DFT results

Ti-Re-Sn compound Ti6Re5Sn [Immm, #71]
functional: r2SCAN meta-GGA
net magnetic moment μ: 0.00 Bohr magnetons per atom

CsCl-type ZnZr
functional: r2SCAN meta-GGA
net magnetic moment μ: 0.00 Bohr magnetons per atom

LaRhSe3 (lanthanum rhodium selenide) [Pnma, #62], temperature: 600, carriers: electrons, doping: 19
functional: r2SCAN meta-GGA
ratio of the maximum n-type power factor along the best axis to the worst-axis power factor at the same carrier concentration (AMSET, 600 K): 2.9
maximum n-type thermoelectric figure of merit at 600 K for an assumed κL: 1.01
deformation potential constant E1 for electrons: 1.0 eV
clamped-ion permittivity ε∞ used for AMSET transport calculations: 16.7

Ba-La-Cu compound BaLaCu10 [Pmmm, #47]
functional: r2SCAN meta-GGA
hyperbolic bandwidth: 0.00 eV
CIELAB chroma C*ab: 7
CIE 1976 lightness (L*): 77.7
color coordinate a*: 5
color coordinate b*: 4
lowest of the three principal plasma energies: 3.37 eV

Mn4O9Sb2 [P-3c1, #165]
functional: Meep, on r2SCAN with the gap of HSE06
extinction ratio of the wire-grid polariser at a wavelength of 248 nm: 2.8 dB
WGP transmittance at 248 nm: 89 %

ordered Mg0.5Zn0.5SnSb2(121) [I-4, #82]
functional: r2SCAN+rVV10
γ_surf: 0.62 J/m^2

Sc2ZrN2 [Immm], (011) surface
functional: r2SCAN meta-GGA
E_vac − EF: 3.19 eV

Sr-Mg-In compound Sr3MgIn [Cmcm, #63]
functional: r2SCAN+rVV10, from the optical spectrum
conduction-electron plasma energy: 2.44 eV

HgBeSe2 (mercury beryllium selenide) [I-42d, #122]
functional: r2SCAN+rVV10
shear modulus G: 29 GPa
Young's modulus E: 76 GPa

chalcopyrite AgGaS2 [I-42d]
functional: r2SCAN meta-GGA
r2SCAN logarithmically averaged phonon energy ħω_log at a doping of 0.1 holes per atom: 11.8 meV

LiSmMo2O8 [P2/c]
functional: HSE06 hybrid DFT
volume: 12.5 Å3/atom

PbHg2O4 [Pbam], temperature: 300
functional: Boltzmann equation in r2SCAN
mean relative phonon linewidth at 300 K (r2SCAN): 5.5 %
off-diagonal share of the lattice thermal conductivity at 300 K from r2SCAN Boltzmann transport: 19.60 %

Li4CaZn2 [Cmmm]
functional: r2SCAN meta-GGA
net magnetic moment μ: 0.00 Bohr magnetons per atom

Ca2VO3 [P-3m1]
functional: Boltzmann equation in r2SCAN
off-diagonal share of the lattice thermal conductivity at 300 K from r2SCAN Boltzmann transport: 1.01 %
mean relative phonon linewidth at 300 K (r2SCAN): 0.8 %

Ba2ZnO3 [C2/c], (11-1) surface
functional: r2SCAN meta-GGA
γ_surf: 0.73 J/m^2

Y4In2O [P21/m]
functional: Boltzmann equation in r2SCAN
remark: without scattering by electrons or spins; metallic, and in good metals electrons carry most of the heat; the lattice part leaves out scattering by electrons, so may be too high
max-to-min anisotropy ratio of the phonon thermal conductivity at 300 K from r²SCAN BTE calculations: 1.48
lattice thermal conductivity along the least conductive direction at 300 K (BTE, r2SCAN): 1.68 W/(m K)
r2SCAN BTE lattice thermal conductivity at 300 K, averaged over x, y and z: 2.03 W/(m K)

BaSe3 (barium selenide) [P-421m, #113]
functional: DD-RSH-CAM with spin-orbit coupling
calculated E_gap: 2.08 eV
measured: band gap 1.6 eV (powder, optical absorption edge)

ordered Cd0.5Zn0.5GeP2 [P21212, #18]
functional: HSE06 hybrid DFT
calculated Eg^dir: 1.97 eV
crystal density: 4.36 g/cc
energy relative to competing phases: 6 meV/atom

CaCrLaO6V [Pc, #7]
functional: r2SCAN+U, with HSE06's ε∞
static dielectric constant κ: 27.2

BaMg3GeN4 [Cm], (010) surface
functional: r2SCAN meta-GGA
γ_surf: 1.42 J/m^2

HfGe2O6 [P42/mnm]
functional: HSE06 hybrid DFT
calculated E_gap: 4.46 eV

Sc2Hf3N4 (scandium hafnium nitride) [P-3m1, #164], (10-13) surface plane
functional: r2SCAN meta-GGA
γ_surf: 1.59 J/m^2

La3SiTe2 [Fddd, #70]
functional: r2SCAN+rVV10
net magnetic moment μ: 0.00 Bohr magnetons per atom

Tb-Rh-Sn compound Tb2Rh3Sn5 [Cmc21, #36]
functional: r2SCAN meta-GGA
volume: 21.0 Å3/atom

Sc-Fe-Al compound Sc4FeAl3 [P4/mmm, #123], (103) surface plane
functional: r2SCAN meta-GGA
γ_surf: 1.61 J/m^2

ScInTe3 (scandium indium telluride) [Cmc21, #36]
functional: r2SCAN+rVV10
lowest optical phonon frequency at Γ: 33 cm^-1
frequency of the highest optical mode at the Γ point (LO–TO splitting included): 241 cm^-1
static dielectric constant perpendicular to the layers: 9.31

NO3Zr8(011) [P2/m, #10]
functional: r2SCAN meta-GGA
E_vac − EF: 3.14 eV

rhombohedral Th2Fe7 [R-3m]
functional: r2SCAN meta-GGA
formation energy from the elements: 0.04 eV/atom

FLa4N3 [Pm-3m, #221], spin-orbit: if heavy
functional: r2SCAN meta-GGA
electrical resistivity of a square nanowire 8 nm wide at 300 K (r2SCAN, with any SOC correction): 56.5 micro-ohm cm

ordered Mg0.4Cd0.2Zn0.4S [I-4m2, #119], temperature: 300
functional: DFT (PBEsol)
κ_lat,c (300 K, BTE, PBEsol): 6.21 W/(m K)

brownmillerite In2O5Sr2 [Ima2, #46]
functional: HSE06, on the structure from r2SCAN, of the electrons alone, at long wavelengths
refractive index from the HSE06 hybrid functional: 1.903
HSE06-calculated refractive-index anisotropy Δn: 0.031

Hf3N (hafnium nitride) [R-3c, #167], (11-23) surface plane
functional: r2SCAN meta-GGA
γ_surf: 2.07 J/m^2